Compound	Space group	Theory	Bulk modulus B [GPa]	experimental value
Y6NiSe5	C2/m, #12	r2SCAN	67	-
MgO	R-3m, #166	r2SCAN	164	MgO (NaCl-type cubic, Fm-3m): bulk modulus = 160 GPa (powder, 300 K, synchrotron XRD in diamond-anvil cell)
MgMn2O4	I4_1/amd, #141	r2SCAN+U	145	MgMn2O4 (tetragonal spinel, I41/amd): bulk modulus = 156 GPa (high-pressure synchrotron powder XRD)
ScFe6P4	P-6m2, #187	r2SCAN	132	-
TaVIrPt	Pmmm, #47	r2SCAN	260	-
MnPd9Cu2	P4/mmm, #123	r2SCAN	172	-
Nd2(XeF2)5(AsF6)6	C2/m, #12	r2SCAN+rVV10	17	-
ZrIn	P4/mmm, #123	r2SCAN	101	-
orthorhombic GeS	Pnma, #62	r2SCAN+rVV10	31	bulk modulus = 40.7 GPa (alpha-SnS type)
PbTbCuSe3	Pnma	r2SCAN	52	-
Y7Au2Te2	Imm2, #44	r2SCAN	64	-
Pt4Cu3Zn	I4/mmm, #139	r2SCAN	210	-
Pt5Cu	C2/m, #12	r2SCAN	253	-
Ba12FeSi3S20	Pm	r2SCAN+rVV10	46	-
La2YAg6	P6/mmm, #191	r2SCAN	62	-
Ti(SeO3)2	R3, #146	r2SCAN+rVV10	34	-